| formula | space group | case | observed | functional | result |
|---|---|---|---|---|---|
| yttrium scandium fluoride YScF6 | P-3m1 | - | - | DFT (r2SCAN) | calculated minimum direct band gap 6.390 eV |
| Cd4S6Si | Cc | +1.5% shear strain between [010] and [001] | - | PBE+D4 | electron band mass 0.19 mₑ |
| cobalt | Fm-3m | -1% uniaxial strain along [110] | Co (cubic close-packed (fcc), nanocrystalline, Fm-3m): ordered moment = 1.8 μB (film, 21.6 nm, for Co, 300 K, SQUID magnetometry) | PW91 | density of states N(E) averaged over approximately EF ± 0.2 eV 1.124 states/eV per atom; average Fermi velocity 3.789 10⁵ m/s; spin polarisation of the electronic states near the Fermi level -73.54 %; highest spin moment of any atom 1.668 μB |
| HfZrPt4 intermetallic | F-43m | - | - | DFT (PBE) | density of states N(E) averaged over approximately EF ± 0.2 eV 0.560 states/eV per atom |
| L10 PdZn | P4/mmm | +1.6% uniaxial strain along [001], other dimensions held | - | rVV10 | density of states N(E) averaged over approximately EF ± 0.2 eV 0.226 states/eV per atom; average Fermi velocity 11.08 10⁵ m/s; strain energy 1.715 meV per atom; applied uniaxial stress (σ > 0 for tension) 2.482 GPa |
| ZrSn4S8Se2 | P3m1 | +1.5% biaxial strain in the (0001) plane, other dimensions held | - | PBE+D3(BJ) | strain energy 4.664 meV per atom; half-trace of the in-plane stress tensor (compression negative) 2.171 GPa |
| wurtzite silicon carbide | - | -3% uniaxial strain along [1-100], other dimensions held | - | MEAM (force field) | strain energy 13.79 meV per atom; applied uniaxial stress (σ > 0 for tension) -14.25 GPa |
| Ge2SiN4 | Cc | -1% uniaxial strain along [010] | - | DFT (PBEsol) | electron band mass 0.31 mₑ |